[PET-OMat-S (machine-learned potential)] CsCl-type cobalt monosilicide, -1% strain applied along the [111] axis: atomic volume = 10.8 Å^3/atom
[DFT (r2SCAN)] HfCuIn (P-62m), +1% biaxial strain in the (0001) plane: atomic volume = 18.1 Å^3/atom
[rVV10] C₆H₁₈SSi₂ (C2/c, No. 15), under 6 GPa pressure: atomic volume = 7.5 Å^3/atom [experiment: C6H18SSi2 (C2/c) at ambient pressure: volume = 10.43 Å³/atom (100 K, diffraction)]
[DFT (r2SCAN)] PtAgF6 (R-3), started as P-1: atomic volume = 13.6 Å^3/atom